| crystal | symmetry | case | theory | remark | result | experiment |
|---|---|---|---|---|---|---|
| AuFe4Nb5 | P4/mmm | - | HSE06 | doubtful | magnetization M 0.6 Bohr magnetons per atom | - |
| BiYNa2O4 | P2/m | - | HSE06 | - | theoretical energy band gap 3.2 eV | - |
| C13H6Cl2N3O2 | P21/c | - | r2SCAN+D3(BJ) | - | V/N 12 Å^3/atom | volume 12.42 Å³/atom (293 K, diffraction) |
| AgCu2Au | P4/mmm | - | OFR2 | - | theoretical energy band gap 0.0 eV | - |
| GaCu2AuS4 | I-42m | - | HSE06 | - | DOS within ~0.2 eV of EF 0.514 states/eV per atom | - |
| HfZrPt12In2 | I4/mmm | - | r2SCAN+D3(BJ)-ATM | - | DOS within ~0.4 eV of EF 0.463 states/eV per atom | - |
| InAgSr6 | I4/mmm | +0.75% [110] uniaxial strain | PBEsol | - | V/N 41 Å^3/atom | - |
| Al3Se2S | C2/c | - | r²SCAN | - | crystallographic density Dx 3.917 g/cc; average nearest-neighbor distance ⟨dNN⟩ 2.607 Å; unit cell dimension a 6.590 Å; lattice constant b 11.34 Å; c 6.504 Å; angle β between the conventional lattice vectors a and c 109.0 ° | - |